compound  symmetry  system  method  remark  result  measured
strontium zincate  Cmcm  -  TPSS  -  computed VBM–CBM gap 2.16 eV  SrZnO2 (Pnma): band gap 3.95 eV (nanostructure, optical absorption edge)
La<sub>2</sub>NbAsO<sub>8</sub>  I-4m2  -  MACE-MPA-0+D3(BJ) (machine-learned potential)  -  VRH shear modulus G 33.98 GPa; VRH-averaged elastic modulus E 92.91 GPa; highest zone-center phonon frequency of the computed cell 865.1 cm⁻¹; mixing enthalpy with respect to I41/amd LaNbO<sub>4</sub> and I41/amd LaAsO<sub>4</sub> 1.483 meV per atom; Poisson's ratio ν<sub>H</sub> in the Hill approximation 0.367; polycrystalline longitudinal elastic wave velocity v<sub>l</sub> 5.696 km s⁻¹  -
Rb3InI4  Cmmm  -  r²SCAN  -  lowest ω<sub>opt</sub>(Γ) (< 0 if imaginary) 19.50 cm⁻¹; direction-averaged optical dielectric constant 3.214; static refractive index n(0) averaged over directions 1.793  -
Li<sub>2</sub>MgBr<sub>4</sub>  Cmmm  [100], [001] shear strain component = +2.25%  vdW-DF3-opt1  without LO-TO splitting  ω<sub>max</sub>(Γ) 349 cm⁻¹  -
W<sub>2</sub>P  I4/mcm  -  GGA-PBEsol  -  volume per atom 14.0 A^3/atom  -
Y<sub>2</sub>CuAu  Fm-3m  -  DFT-LDA  -  volume per atom 20.6 A^3/atom  -
CsAuF<sub>5</sub>  C2/m  -  GGA-PBEsol  doubtful  mean nearest-neighbour (NN) spacing 2.123 Å; a-axis lattice constant 10.20 Å; β angle of the conventional unit cell 117.9 °; mean distance d<sub>avg</sub> of the 6 nearest atoms from the Au site 2.004 Å  -
Ta<sub>2</sub>RhCu  P4/mmm  -  HSE  -  computed VBM–CBM gap 0.00 eV  -
AlB<sub>6</sub>N<sub>4</sub>P<sub>3</sub>  R3m  +1.5% isotropic strain within the (0001) plane  GGA-PBEsol  -  lowest ω<sub>opt</sub>(Γ) (< 0 if imaginary) 101.0 cm⁻¹  -
CrW<sub>3</sub>Si<sub>8</sub>  C222  -  LAK  doubtful: it includes the strain energy of another functional's geometry  formation enthalpy -0.04 eV atom⁻¹  -
LaAlGe  P6/mmm  -  r²SCAN  -  phonon resistivity ρ<sub>ph</sub> perpendicular to c at T = 300 K 50.72 μΩ cm; phonon-limited resistivity along the c axis at 300 K 64.13 μΩ cm; λ<sub>e</sub>-ph 0.464; electron mean free path (EMFP) at 300 K 5.850 nm  LaAlGe (body-centred tetragonal, LaPtSi type, I41md): resistivity 68 μΩ cm (single crystal, 300 K)
Na<sub>2</sub>NiZnO<sub>4</sub>  P2/m  -2.4% uniaxial deformation along [100]  r²SCAN  -  lowest ω<sub>opt</sub>(Γ) (< 0 if imaginary) 157.3 cm⁻¹  -
Ni4Ag  Immm  -  r²SCAN  -  volume per atom 11.9 A^3/atom  -
Ca<sub>2</sub>AuO<sub>2</sub>Cl  R-3m  -  r²SCAN  without LO-TO splitting  ω<sub>max</sub>(Γ) 608 cm⁻¹  -
LaCu<sub>2</sub>InO<sub>4</sub>  P-3m1  -3% isotropic strain within the (0001) plane  HSE  -  volume per atom 15.4 A^3/atom  -
ScHfP2  C2/m  -  r²SCAN+D3(BJ)+SOC  -  DOS within ~0.4 eV of E<sub>F</sub> 0.331 states/eV per atom  -
wurtzite zinc telluride  P6<sub>3</sub>mc  +1.2% isotropic strain within the (0001) plane  r²SCAN0  -  computed E<sub>g</sub>^dir 3.203 eV  ZnTe (P63mc): band gap 2.3 eV (nanostructure, micro-photoluminescence of single nanowires at room temperature)
VRuAuZn  F-43m  -  HSE  -  volume per atom 14.7 A^3/atom  -
Mg<sub>3</sub>CdZn<sub>2</sub>S<sub>6</sub>  P3m1  -  GGA-PBEsol  -  c<sub>13</sub> 44.54 GPa; c<sub>33</sub> 107.3 GPa; c<sub>44</sub> 17.90 GPa; Poisson's ratio ν<sub>H</sub> in the Hill approximation 0.350; polycrystalline longitudinal elastic wave velocity v<sub>l</sub> 5.323 km s⁻¹; transverse acoustic velocity v<sub>T</sub> in polycrystalline form 2.557 km s⁻¹  -
Bi<sub>2</sub>Sb<sub>2</sub>S<sub>2</sub>Te<sub>3</sub>Se  Cm  -  r²SCAN+D3(BJ)  -  computed VBM–CBM gap 0.42 eV  -
MgHgTe2  P-4m2  +0.5% biaxial strain in the (001) plane  r²SCAN  -  E<sub>strain</sub> 0.210 meV per atom; ⟨σ<sub>∥</sub>⟩ (tension positive) 0.191 GPa  -
ScAgSSe  R3m  -  GGA-PBEsol  -  computed VBM–CBM gap 0.85 eV  -
CaCu3  R-3m  -  PET-OMat-S (machine-learned potential)  -  volume per atom 18.2 A^3/atom  -
Nb<sub>7</sub>V  I4/mmm  -  PET-MAD-S 1.6 (machine-learned potential)  -  bulk modulus K 118 GPa  -